DFT results

Crystal	Space group	System	Theory	Remark	Result	measured
triclinic Zn4Be3H4Te5	P1	-	r²SCAN+rVV10	-	cell volume per atom 20 Å³ per atom	-
Sr3GdB3N6	R-3m	-	r²SCAN	-	bulk modulus K 97 GPa	-
Ag9In4	P-43m	-	r²SCAN	-	cell volume per atom 19 Å³ per atom	volume = 18.78 Å³/atom (diffraction)
cubic La16CoTe15	Im-3m	-	r²SCAN+rVV10	-	magnetic moment per atom 0.0 μB/atom	-
NiAs-type MnAs	-	(20-21) surface	r²SCAN	-	surface energy γ 1.2 J/m^2	-
rhombohedral Ru8Al3Ge4Si3	R-3m	(0001) surface	r²SCAN	-	ΔE_ads(CO) at the r²SCAN level -1.75 eV	-
monoclinic Mg5InSb4	P2/m	-	r²SCAN	-	magnetic moment per atom 0.0 μB/atom	-
orthorhombic Ir5PtBeZnAl4	Imm2	(010) surface	r²SCAN	on the IrPtBeZn side of (010), with the saddle 0.12 eV below the gas	dissociative adsorption barrier of gas-phase H2O (r2SCAN) 0.00 eV	-
tetragonal Ba3SrF8	I4/mmm	-	r²SCAN	-	density ρ 4.78 g cm⁻³; energy relative to competing phases 10 meV/atom; cohesive energy (E_coh) 5.41 eV atom⁻¹	-
monoclinic NaMgZn2InS5	P2_1/m	-	r²SCAN	-	formation enthalpy -1.1 eV atom⁻¹	-
Bi2MgO4	P21/c	-	r²SCAN+rVV10	-	density ρ 7.82 g cm⁻³; energy relative to competing phases 18 meV/atom; cohesive energy (E_coh) 4.42 eV atom⁻¹	-
orthorhombic Co4Zn2N	Cmmm	-	r²SCAN	-	bulk modulus K 187 GPa	-
Na2CuSbSe4	I-42m	-	r²SCAN+rVV10	-	magnetic moment per atom 0.0 μB/atom	-
rhombohedral InGeSe	R-3m	-	r²SCAN+rVV10	-	bulk modulus K 35 GPa	-
Lu12Zr10O34(BO4)(PO4)	Cm	-	r²SCAN	-	cell volume per atom 15 Å³ per atom	-
ZB InAs	-	-	HSE	-	calculated bandgap 0.4 eV	band gap = 0.36 eV
IrB	P-6m2	-	r²SCAN	-	magnetic moment per atom 0.0 μB/atom	-
trigonal LiMgGeSe3	P-31m	-	HSE	-	calculated E_g (direct) 2.61 eV; calculated E_g (with SOC) 2.56 eV	-
tetragonal Hf2Os4AlSb	P4/mmm	(103) surface	r²SCAN	may be polar	surface energy γ 2.7 J/m^2	-
tetragonal Li2AgAsS4	I-4	(123) surface	r²SCAN+rVV10	perhaps lowered by a distortion	surface energy γ 0.5 J/m^2	-
hexagonal KIr3O6	P6_3/m	-	r²SCAN	-	formation enthalpy -0.9 eV atom⁻¹	-
tetragonal PtGe3O8	P-42_1m	-	an optimally tuned hybrid with spin-orbit coupling	-	calculated bandgap 3.3 eV	-
GaGeTe	R-3m	-	r²SCAN+D4	-	shear modulus G 22 GPa; Young's modulus E 52 GPa	-
ScNiAs	Pnma	(210) surface	r²SCAN	-	E_ad (intact NH3, r2SCAN) -1.14 eV	-